First-principles data

Measurements on InBr3 (monoclinic, C2/m) find a density of 4.74 g/cm³. According to r²SCAN, InBr3 (indium(III) bromide) (space group #176) has a D_calc of 4.085 g/cm³, a mean nearest-neighbour (NN) spacing of 2.733 Å, an a of 9.594 Å, a unit-cell parameter c of 3.616 Å and a mean bond length between the In site and its 9 nearest neighbours of 3.098 Å. According to WC, TaSiGe2 (space group #156) has an average DOS within approximately ±0.4 eV of the Fermi level of 0.585 states/eV per atom. According to r²SCAN, RbK2NiF6 (space group #87) has a largest local magnetic moment (spin contribution) of 0.910 μ_B. According to PET-OMat-S+D3(BJ) (machine-learned potential), MgCd2ZnTe4 (space group #156) has a VRH shear modulus G of 12.96 GPa, an aggregate Young's modulus Y (VRH) of 35.13 GPa, a C11 of 58.17 GPa, a C12 of 34.35 GPa, a C13 of 26.59 GPa and a C33 of 73.83 GPa. According to GGA-PBEsol, Ti2TaNbW4 (space group #10) (remark: without LO-TO splitting) has a highest-frequency Γ mode without LO–TO splitting of 271 cm⁻¹. According to revPBE, Mg4TeSeS2 (space group Cm) has a V/N of 27.8 Å^3/atom. In the lab, unstrained BiFeO3 (R3c) shows a volume of 12.48 Å³/atom (diffraction). At the GGA-PBEsol level, BiFeO3 (bismuth ferrite) (space group #161) (-1% biaxial strain parallel to (0001)) (remark: not the ground state) shows a V/N of 11.4 Å^3/atom. At the PET-MAD-S 1.6 (machine-learned potential) level, Ru7Pt3 (space group Amm2) (+1.2% uniaxial strain along [001]) shows a strain energy per atom of 1.995 meV atom⁻¹ and a σ (uniaxial, tension positive) of 3.933 GPa. At the GGA-PBEsol level, Li2NiTiS4 (space group #10) (uniaxial strain ∥ [001]: +2%) shows an average DOS within approximately ±0.2 eV of the Fermi level of 0.454 states/eV per atom, a spin polarization ratio near the Fermi energy of -31.56 %, a largest local magnetic moment (spin contribution) of 0.208 μ_B, a strain energy per atom of 1.103 meV atom⁻¹ and a σ (uniaxial, tension positive) of 1.235 GPa. According to LDA, CoNi4Si10 (space group #166) has a heat of formation of -0.43 eV per atom. In the lab, ScN (Fm-3m) shows a bulk modulus of 221 GPa (powder, synchrotron XRD in a diamond anvil cell to 53.9 GPa). According to rev-vdW-DF2, rock salt scandium nitride (space group #225) has a bulk modulus K of 205 GPa. At the vdW-DF-C09 level, NbWS4 (space group #187) (+0.8% biaxial strain parallel to (0001)) shows a V/N of 18.2 Å^3/atom.